Computed values

Formula	Symmetry	Case	Theory	Remark	Maximum zone-center phonon frequency (no LO-TO splitting) [cm-1]	lab value
ZrTiO4	C2/m	-0.75% biaxial strain in the (010) plane	r2SCAN meta-GGA	without LO-TO splitting	866	unstrained ZrTiO4 (zirconium titanate, Zr/Ti disordered, Pbcn): highest zone-centre phonon = 790 cm⁻¹ (powder, Raman spectroscopy)
VSiC2	P63mc	-	PET-OMat-S (machine-learned potential)	without LO-TO splitting	754	-
SnSiO4	Cmmm	(001) in-plane biaxial strain of +2.4%	PET-OMAD-S (machine-learned potential)	without LO-TO splitting	776	-
Pd3Li3Al2	Pmm2	-	PET-OMat-S (machine-learned potential)	without LO-TO splitting	455	-
CaC2-type strontium carbide	-	ε_[110] = +3%, uniaxial	PBEsol+D4	without LO-TO splitting	1867	unstrained SrC2 (I4/mmm): highest zone-centre phonon = 1850 cm⁻¹ (powder)
Ruddlesden-Popper strontium orthotitanate	I4/mmm	(100) in-plane biaxial strain of +1.5%	rigid-ion Morse (force field)	without LO-TO splitting	706	unstrained Sr2TiO4 (I4/mmm): highest zone-centre phonon = 578 cm⁻¹ (powder, Raman)
CdZnO2	P3m1	(0001) in-plane biaxial strain of +1%	MACE-MPA-0+D3(BJ) (machine-learned potential)	without LO-TO splitting	521	-
Co3Au3Al2	Fmmm	-	MACE-MPA-0 (machine-learned potential)	without LO-TO splitting	272	-
Hg2AsBr	P3m1	with the lattice vectors of Cd2AsBr	DFT (PBEsol)	without LO-TO splitting	193	-
CaTiO3	P4mm	-	r2SCAN meta-GGA	without LO-TO splitting	663	-
In4PAs3	Pc	-	MACE-MPA-0 (machine-learned potential)	without LO-TO splitting	301	-
SiGe	Imm2	-	GFN1-xTB (tight binding)	without LO-TO splitting	435	Si0.5Ge0.5 (diamond-type random alloy, Fd-3m): highest zone-centre phonon = 490 cm⁻¹ (film, 300 K, Raman scattering)
CuPt-ordered InGaAs2	R3m	(0001) in-plane biaxial strain of +1.6%	PET-OMat-S (machine-learned potential)	without LO-TO splitting	229	-
NaAgO	F-43m	(001) in-plane biaxial strain of -2%	PET-MAD-S 1.6 (machine-learned potential)	without LO-TO splitting	264	-
Sn3Si5Ge8	Cm	Cm configuration, 50% heteroatomic pairs	GFN1-xTB (tight binding)	without LO-TO splitting	358	-
Ga2Al2PAs3	P-4m2	(001) in-plane biaxial strain of -1%	r2SCAN meta-GGA	without LO-TO splitting	434	-
InAl	R-3m	-	r2SCAN meta-GGA	without LO-TO splitting	204	-
rutile titanium dioxide	P42/mnm	-	r2SCAN meta-GGA	without LO-TO splitting	812	highest zone-centre phonon = 826 cm⁻¹ (rutile, B2g, highest Raman-active mode)
GeSi3	P3m1	-	MACE-MPA-0 (machine-learned potential)	without LO-TO splitting	399	Si0.75Ge0.25 (diamond-type random alloy, Fd-3m): highest zone-centre phonon = 502 cm⁻¹ (film, 300 K, Raman scattering)
PtNi3Ti2Si2	Pm	-	SevenNet-l3i5 (machine-learned potential)	without LO-TO splitting	357	-
YSc2Al2N5	R-3m	-	DFT (PBEsol)	without LO-TO splitting	701	-
Mn2AlC2	Cmmm	-	MACE-MPA-0 (machine-learned potential)	doubtful: it relaxed to a cell whose proportions differ from the given one's by over 8%; without LO-TO splitting	487	-
Pb2SSe	C2/m	-	PET-OMat-S (machine-learned potential)	without LO-TO splitting	193	-
Ta3SnTe6	P63/mcm	-	MACE-MPA-0 (machine-learned potential)	without LO-TO splitting	195	-
Al2PAs	R3m	-	GFN1-xTB (tight binding)	without LO-TO splitting	393	-
δ-titanium hydride	Fm-3m	-	CHGNet 0.3.0 (machine-learned potential)	without LO-TO splitting	749	-
Ga7N3As3Bi	R3m	-	MACE-MPA-0 (machine-learned potential)	without LO-TO splitting	416	-
CoCu3	Cmmm	-	MEAM (force field)	without LO-TO splitting	232	-
YTiCoNi	Pmc21	-	SevenNet-0 (machine-learned potential)	without LO-TO splitting	236	-
Ba3WS6	Fm-3m	-	vdW-DF	without LO-TO splitting	430	-
In4Al2P3Sb2As	Cm	-	PET-OMAD-S (machine-learned potential)	without LO-TO splitting	408	-
NiSi2	Fm-3m	at 16 GPa	rSCAN	without LO-TO splitting	386	-